grattarolaite (Fe3O3(PO4)): calculated and measured properties

Density: lab: 4.06 g/cm³ (single crystal, 298 K, X-ray diffraction) | calculated: r2SCAN+U+rVV10 4.07 g/cm³; HSE06 4.05 g/cm³; r2SCAN+U 4.03 g/cm³; PBE 3.97 g/cm³; r2SCAN 4.07 g/cm³
Lattice constant a: lab: 7.994 Å (grattarolaite); 7.999 Å (rhombohedral, hexagonal setting, 100 K, synchrotron X-ray powder diffraction); 7.998 Å (rhombohedral, non-centrosymmetric, single crystal, hexagonal setting, single-crystal X-ray diffraction) | calculated: PBE 8.157 Å; PBE+U 8.129 Å
Volume: lab: 11.54 Å³/atom (diffraction) | calculated: PBE 11.8 Å³/atom; PBE+U 12 Å³/atom; r2SCAN 11.52 Å³/atom; HSE06 11.58 Å³/atom; CHGNet 0.3.0 (machine-learned potential) 12.17 Å³/atom; r2SCAN+U 11.63 Å³/atom; r2SCAN+U+rVV10 11.53 Å³/atom
Lattice constant c: lab: 6.854 Å (rhombohedral, non-centrosymmetric, single crystal, hexagonal setting, single-crystal X-ray diffraction); 6.863 Å (rhombohedral, hexagonal setting, 300 K, powder X-ray diffraction); 6.855 Å (grattarolaite) | calculated: PBE 6.98 Å; PBE+U 6.917 Å
Néel temperature: lab: 175 K (magnetic susceptibility); 163 K (by heat capacity and magnetisation, on a polycrystal) | calculated: r2SCAN+U 203 K